Compound, Space group, Method, Remark, Highest phonon wavenumber at q = 0 (without LO–TO splitting) [cm-1], experimental value
α-ZrSi, No. 62, PBEsol, without LO-TO splitting, 404, -
KAuSe2, P4/mbm, r2SCAN+D3(BJ), without LO-TO splitting, 228, highest zone-centre phonon 231 cm⁻¹ (far-infrared absorption)